With AM05, we obtain for rock-salt zinc oxide (+1% axial strain in the [001] direction) a volume of 9.7 Å³ per atom. In experiments on unstrained ZnO (P63mc), the volume is 11.90 Å³/atom (293 K, diffraction).

With r²SCAN, we obtain for Rb2Ga2SeTe3 (C2, #5) a volume of 36.2 Å³ per atom.

Calculations on Li2SrPbP2 (P-3m1, #164) with HSE06 yield a volume of 21.2 Å³ per atom.

With HSE06, we obtain for AgZn4Al2 (C2/m, #12) (remark: doubtful: it includes the strain energy of another functional's geometry) a formation energy of 0.13 eV per atom.

Calculations on MgCd2HgS4 (I-42m, #121) ((001) plane strained biaxially by +0.5%) with PBEsol (remark: doubtful) yield a static dielectric constant of 10.7.

With PBEsol, we obtain for MgZnGa (I4mm, #107) a density of states within about 0.2 eV of the Fermi level of 0.332 states/eV per atom, a mean Fermi velocity of 12.46 10⁵ m/s, an elastic constant C11 of 57.70 GPa, an elastic constant C12 of 58.37 GPa, an elastic constant C13 of 51.05 GPa and an elastic constant C33 of 66.14 GPa.

Calculations on cubic lanthanum oxyfluoride (F-43m, #216) with B1WC yield a theoretical band gap of 6.54 eV.

Calculations on VPb2Br6 (C2/m) with LDA+U yield a hole mass (harmonic mean over directions) of 1.435 m_e and a largest spin moment on one atom of 2.686 μB.

Calculations on Y3Al2InN6 (C2/m, #12) with HSE06 yield a theoretical band gap of 2.11 eV.

Calculations on PtAl4Sn (P4/mmm) with PBEsol yield a density of states within about 0.2 eV of the Fermi level of 0.280 states/eV per atom, a Drude plasma energy (mean over directions) of 4.786 eV, a Drude plasma energy (in the basal plane) of 4.644 eV, a Drude plasma energy (along c) of 5.057 eV, a resistivity times mean free path, ρλ (mean over directions) of 17.23 10⁻¹⁶ Ω m² and a resistivity times mean free path, ρλ (in the basal plane) of 18.31 10⁻¹⁶ Ω m².

With rev-vdW-DF2, we obtain for ZnTa3B8 (P6/mmm) a density of states within about 0.4 eV of the Fermi level of 0.236 states/eV per atom.

With GFN1-xTB (tight binding), we obtain for Sn4GeSi3 (R3m, #160) an elastic constant C44 of 13.90 GPa, a Poisson's ratio (Hill average) of 0.339, a Vickers hardness (empirical estimate) of 2.281 GPa, a longitudinal speed of sound in a polycrystal of 3.629 km/s, a transverse speed of sound in a polycrystal of 1.790 km/s and an elastic Debye temperature of 197.5 K.

With PBEsol, we obtain for Cs2MgC2O6 (R-3m, #166) (remark: doubtful: it relaxed to a cell whose proportions differ from the given one's by over 8%) a bulk modulus of 26 GPa.

With PBEsol, we obtain for Re3N (P-6m2) a density of states within about 0.2 eV of the Fermi level of 0.443 states/eV per atom and a mean Fermi velocity of 5.993 10⁵ m/s.

With SCAN, we obtain for δ-Pd2Al3 (P-3m1, #164) (remark: doubtful: it includes the strain energy of another functional's geometry) a formation energy of -0.95 eV per atom.

With PBEsol, we obtain for Ga4AlAsBi4 (R3m, #160) a volume of 29.9 Å³ per atom.

Calculations on PdPtAgAl (I4/mmm) (on the lattice of PdPtAgGa) with HSE06 yield a theoretical band gap of 0.00 eV.

Calculations on Si5C4Ge (I-4) with LDA (remark: doubtful) yield a hole mass (harmonic mean over directions) of 0.708 m_e.

With PET-MAD-S 1.6 (machine-learned potential), we obtain for Ga4AlP2Sb3 (Cm, #8) a bulk modulus of 59 GPa.

With PBEsol, we obtain for Al4AsSb3 (R3m, #160) a lowest optical phonon at the zone centre (negative if imaginary) of 41.91 cm⁻¹.

Calculations on ScInTe2 (P6_3/mmc, #194) with MACE-MPA-0 (machine-learned potential) yield a formation energy of -0.88 eV per atom.

With r²SCAN, we obtain for SiGe3 (I-42d, #122) a density of 4.631 g/cm³, a mean distance to the nearest neighbour of 2.416 Å, a lattice constant a of 5.608 Å, a lattice constant c of 11.22 Å and a mean distance from Si to its 4 nearest neighbours of 2.403 Å.

Calculations on CuAlBr4 (I-4) with HSE06 yield a formation energy of -1.09 eV per atom.

Calculations on L12 lanthanum tristannide (Pm-3m, #221) with HSE06 yield a theoretical band gap of 0.00 eV. Measurements on it find a band gap of 0 eV (a metal, no gap).

With rev-vdW-DF2, we obtain for SbSe2 (C2/m, #12) a theoretical band gap of 0.50 eV.

With vdW-DF3-opt2, we obtain for CaMg5P4 (P-3m1, #164) a lowest optical phonon at the zone centre (negative if imaginary) of 89.27 cm⁻¹.

With PBEsol, we obtain for NaRhF6 (R-3, #148) a lowest optical phonon at the zone centre (negative if imaginary) of 60.66 cm⁻¹.

Calculations on GaAl2N3 (Imm2, #44) (pressure: 9 GPa) with PBEsol (remark: without LO-TO splitting) yield a highest zone-center phonon of 759 cm⁻¹.

With r²SCAN, we obtain for Mg2GeSiSb4 (I-4, #82) (remark: doubtful) a mean electronic relative permittivity of 12.07 and a long-wavelength refractive index (mean over directions) of 3.474.

With r²SCAN+D4, we obtain for Ga2Al4P3As3 (P3m1, #156) (remark: without LO-TO splitting) a highest zone-center phonon of 467 cm⁻¹.

With HSE06+D3(BJ), we obtain for Hf2SnS2Se4 (P3m1) a formation energy of -1.25 eV per atom.

With BLYP, we obtain for Sc2CuIn (P4/mmm, #123) a volume of 20.6 Å³ per atom.